## rhombohedral Ag2O (space group R-3m), ε_biax = +2.4% in the (0001) plane
DFT-r2SCAN results
cell volume per atom: 15 Å³ per atom
experiment: unstrained Ag2O (Pn-3m): volume = 17.98 Å³/atom (diffraction)

## Ba3SrO4 (space group Cmmm)
DFT-HSE06 results
cell volume per atom: 20 Å³ per atom

## orthorhombic Mo5Nb6Pt (space group Immm)
DFT-PBEsol results
cell volume per atom: 16 Å³ per atom

## cubic AuHfZn4 (space group F-43m)
PET-MAD-S 1.6 (machine-learned potential) results
cell volume per atom: 16 Å³ per atom

## Sr2Ga2Bi (space group Cmmm), +3% biaxial strain in the (001) plane
MACE-MPA-0 (machine-learned potential) results
cell volume per atom: 31 Å³ per atom

## hexagonal C2SiTi (space group P6_3mc)
DFT-PBEsol results
cell volume per atom: 12 Å³ per atom

## orthorhombic CO2 (space group Pbcn), under 1 GPa pressure
r²SCAN+D3(BJ) results
cell volume per atom: 13 Å³ per atom
experiment: CO2 (Pa-3) at ambient pressure: volume = 14.82 Å³/atom (150 K, diffraction)

## trigonal Pt4S7Se3Sn (space group P3m1), under 1.5 GPa pressure
r²SCAN+D3(BJ) results
cell volume per atom: 19 Å³ per atom

## tetragonal Mn3RhTi4 (space group P4/mmm), -4.5% uniaxial deformation along [110]
rSCAN results
cell volume per atom: 13 Å³ per atom

## orthorhombic ordered In0.75Ga0.25As (space group Amm2), ε_biax = +1.5% in the (001) plane
r²SCAN50 results
cell volume per atom: 28 Å³ per atom

## Nb8CuNi3Al12 (space group R-3m)
DFT-PBEsol results
cell volume per atom: 15 Å³ per atom

## tetragonal CaO3Ti, -0.75% uniaxial deformation along [110]
DFT-HSE06 results
cell volume per atom: 11 Å³ per atom
experiment: unstrained CaO3Ti (I4/mcm): volume = 11.76 Å³/atom (298 K, diffraction)

## tetragonal SeTl (space group I4/mcm)
DFT-PBEsol results
cell volume per atom: 28 Å³ per atom
experiment: volume = 28.02 Å³/atom (diffraction)

## orthorhombic KLaO6Ti2 (space group Amm2)
DFT-PBEsol results
cell volume per atom: 12 Å³ per atom

## cubic NpSe (space group Pm-3m)
MACE-MPA-0 (machine-learned potential) results
cell volume per atom: 22 Å³ per atom

## Pt4Co4Al (space group I4/mmm)
DFT-r2SCAN results
cell volume per atom: 13 Å³ per atom

## triclinic Al2As5B2In (space group P1), P1-ordered, unlike-pair fraction 63%
MACE-MPA-0 (machine-learned potential) results
cell volume per atom: 20 Å³ per atom

## tetragonal C4Hf3Mo (space group I4/mmm)
PET-OMAD-S (machine-learned potential) results
cell volume per atom: 12 Å³ per atom

## cubic Mo2NiRuSi2 (space group F-43m)
DFT-PBEsol results
cell volume per atom: 15 Å³ per atom

## rhombohedral GeILaZn (space group R-3m)
HSE06+D3 results
cell volume per atom: 30 Å³ per atom

## trigonal Al2Fe9Ga (space group P-3m1)
DFT-PBEsol results
cell volume per atom: 12 Å³ per atom

## InF3 (space group R-3c), +0.75% biaxial strain in the (0001) plane
optB88-vdW results
cell volume per atom: 14 Å³ per atom
experiment: unstrained InF3 (R-3c): volume = 15.19 Å³/atom (diffraction)

## orthorhombic Pt3Rh2Zn3 (space group C222)
DFT-r2SCAN results
cell volume per atom: 14 Å³ per atom

## monoclinic S3Se2SnTeZn5 (space group Cm)
DFT-PBEsol results
cell volume per atom: 22 Å³ per atom